- trigonal SnSi5 (P3m1): GGA-PBEsol arithmetic mean of the Voigt and Reuss shear moduli 46.44 GPa, polycrystalline Young's modulus (Hill) 116.5 GPa, elastic stiffness constant C11 142.6 GPa, elastic stiffness constant C12 51.02 GPa, elastic stiffness constant C13 39.44 GPa, elastic stiffness constant C33 167.4 GPa
- 1T-tin diselenide (P-3m1), -1% biaxial strain in the (0001) plane: GW (G0W0 from LDA) computed direct gap E_g,dir 1.492 eV; vs lab value: unstrained SnSe2 (CdI2 type, P-3m1): smallest direct gap 1.62 eV (single crystal, 300 K, forbidden direct transitions, optical absorption edge)
- LiFe6Ga4 (R-3m), -4.5% biaxial strain in the (0001) plane: GGA-PBEsol average DOS within approximately ±0.4 eV of the Fermi level 0.578 states/eV per atom, spin polarization P close to the Fermi level -16.77 %, largest local magnetic moment (spin contribution) 1.871 Bohr magnetons, average in-plane normal stress (+ tensile, − compressive) -22.45 GPa
- β-GaCo: PET-OMat-S (machine-learned potential) atomic volume 12 A^3/atom; vs lab value: volume 11.98 Å³/atom (diffraction)
- monoclinic rubidium dichromate (Rb2Cr2O7) (C2/c), +3% uniaxial strain along [010]: LDA computed direct gap E_g,dir 2.676 eV
- orthorhombic TiNb2HfO8 (Cmm2), +3% biaxial strain in the (010) plane: GGA-PBEsol lattice parameter a 6.933 angstrom, b lattice parameter 6.657 angstrom, c 6.310 angstrom, density 6.160 g/cc, average nearest-neighbor distance ⟨d_NN⟩ 2.034 angstrom, shortest Nb nearest-neighbour distance 2.003 angstrom
- PbLa2TiO6 (R32), at 6 GPa: r²SCAN directionally averaged hole effective mass (harmonic mean) 1.984 m_0
- AlSb (F-43m), -4.5% biaxial strain in the (001) plane: LDA density 4.505 g/cc, average nearest-neighbor distance ⟨d_NN⟩ 2.616 angstrom, shortest Sb nearest-neighbour distance 2.616 angstrom, maximum first-shell bond length around antimony 2.616 angstrom, strain component in the direction normal to (001) 4.416 %; vs lab value: unstrained AlSb (F-43m): density 4218 kg/m³ (298 K)
- CsBa2AsCl2 (P-6m2): GGA-PBE lowest zone-centre optic mode frequency (negative when imaginary) 24.82 cm-1
- ZrSnSSe3, freestanding sheet: GGA-PBEsol (remark: doubtful) WF 5.9 eV
- orthorhombic SnHfO4 (Cmmm): LDA (remark: without LO-TO splitting) top zone-centre optical mode 781 cm-1
- orthorhombic LiC (Immm), +2% biaxial strain in the (010) plane: GGA-PBE atomic volume 12 A^3/atom; vs lab value: unstrained LiC (Immm): volume 11.99 Å³/atom (diffraction)
- SnSi5Ge6 (C2), +2% uniaxial strain along [010]: AM05 directionally averaged hole effective mass (harmonic mean) 0.110 m_0, strain-induced change in total energy 2.783 meV per atom, σ (uniaxial, tension positive) 2.022 GPa
- HfZr3O8 (Pmm2), +1.6% biaxial strain in the (100) plane, other dimensions held: GGA-PBE strain-induced change in total energy 5.988 meV per atom, average in-plane normal stress (+ tensile, − compressive) 4.945 GPa
- orthorhombic AlInPAs (Pmm2): PET-MAD-S 1.6 (machine-learned potential) atomic volume 24 A^3/atom
- CsCrF4 (P-62m): r²SCAN largest local magnetic moment (spin contribution) 2.850 Bohr magnetons
- Hf2ZrSe3Te3 (P3m1), -0.5% biaxial strain in the (0001) plane: LDA+SOC average DOS within approximately ±0.2 eV of the Fermi level 0.276 states/eV per atom
- orthorhombic Ta3AgO8 (Pmmn): GGA-PBEsol atomic volume 14 A^3/atom
- orthorhombic CuNi4Co2Fe (Pmm2): MACE-MPA-0 (machine-learned potential) (remark: without LO-TO splitting) top zone-centre optical mode 259 cm-1
- hexagonal AlGaSc2O6 (P-6m2), -2.4% biaxial strain in the (0001) plane: PW91 electron effective mass 0.57 m_0
- tetragonal CrLaKO4 (I4mm): HSEsol largest local magnetic moment (spin contribution) 2.039 Bohr magnetons
- tetragonal GeSi3O8 (P-4m2), at 3 GPa: SevenNet-0 (machine-learned potential) atomic volume 18 A^3/atom
- trigonal H2NiO2 (P3m1): CHGNet 0.3.0 (machine-learned potential) (remark: not the ground state; doubtful: it includes the strain energy of another functional's geometry) energy per atom referenced to the P-3m1 structure 175.8 meV per atom
- hexagonal FeNaN (P63mc), +1% biaxial strain in the (10-10) plane, other dimensions held: GGA-PBEsol computed direct gap E_g,dir 0.607 eV